DFT results

compound, symmetry, case, method, remark, result, experimental value
Hg7InS6Cl5, P-1, -, PBE+D3, -, ΔHf -0.5 eV/atom, -
BiTeI, P3m1, -, r2SCAN+D4, -, highest Γ phonon frequency (with NAC) 155 cm^-1, -
Sn2ZnNa2S6, Fdd2, -, OFR2, -, ΔHf -0.8 eV/atom, -
rhombohedral Bi2Te3, R-3m, -, HSEsol, the highest of several in any direction, ωLO(Γ) 149 cm^-1, -
Ni2VGa, Fm-3m, -, AM05, -, ΔHf -0.3 eV/atom, -
Cr5Ge3, I4/mcm, -, HSE06, -, mean atomic volume 16 A^3/atom, -
NaBH4, P42/nmc, -, LAK, "in the model cell's axes, which needn't be the real crystal's", elastic stiffness constant C11 49.4 GPa; elastic stiffness constant C12 9.8 GPa; elastic stiffness constant C13 13.6 GPa; elastic stiffness constant C33 51.8 GPa; elastic stiffness constant C44 10.0 GPa; elastic stiffness constant C66 9.0 GPa, -
Cs2PdSe8, I41/acd, -, vdW-DF3-opt2, -, mean atomic volume 32 A^3/atom, -
monoclinic MoO2, -, -, HSEsol, in its own antiferromagnetic order, total magnetic moment per atom 0.0 μB/atom, -
beta-brass (ZnCu), -, -, PBE+D3, -, a 2.910 Å, "a = 2.954 Å (β, CsCl type)"
CuGd2BaO5, Pnma, -, B3LYP, -, mean atomic volume 15 A^3/atom, volume = 14.16 Å³/atom (diffraction)
C40 CrSi2, -, -, r2SCANh, -, a 4.347 Å; unit cell dimension c 6.288 Å, a = 4.42 Å (γ hP9)
Mn2CaO4, Pbcm, -, SCAN, in its own antiferromagnetic order, total magnetic moment per atom 0.0 μB/atom, -
CsCl-type CsAu, Pm-3m, -, B3LYP, -, "calculated smallest direct band-gap energy Eg,dir 2.84 eV", -
wolframite-type MoMnO4, -, -, revPBE, "of the electrons alone, at long wavelengths", refr. index 3.11; birefringence δ 0.666, "MoMnO4 (C2/m): refractive index = 2.11 (mean index, strongly birefringent)"
In3La, Pm-3m, -, r2SCAN, -, longitudinal velocity of sound 3.57 km/s; transverse elastic wave velocity 1.99 km/s; ΘD 220 K, "Debye temperature = 170 K (AuCu3 type, calorimetric, specific heat)"
Ti3Na2O7, P21/m, -, HSE06+D3, -, ΔHf -2.9 eV/atom, formation enthalpy = -3489.5 kJ/mol (298 K)
B33 HfPt, Cmcm, -, r2SCANh, -, mean atomic volume 19 A^3/atom, HfPt (Pm-3m): volume = 16.85 Å³/atom (diffraction)
clinopyroxene MgCaSi2O6, -, -, rVV10, -, elastic stiffness constant C33 259 GPa; elastic stiffness constant C44 77.6 GPa; elastic stiffness constant C66 72.7 GPa, -
K3B6O10Cl, R3m, -, BEEF-vdW, -, calculated band gap 5.5 eV, -
α-CaB4O7, -, -, HSE06, -, mean atomic volume 10 A^3/atom, -
FePS3, C2/m, -, PBE, -, ΔHf -0.3 eV/atom, -
B1 CrN, -, -, AM05, -, ΔHf -0.4 eV/atom, formation enthalpy = -117.2 kJ/mol (298 K)
orthorhombic Ca2Ge, -, single point on the r2SCAN geometry, DD-RSH-CAM with spin-orbit coupling, -, "calculated smallest direct band-gap energy Eg,dir 0.68 eV", -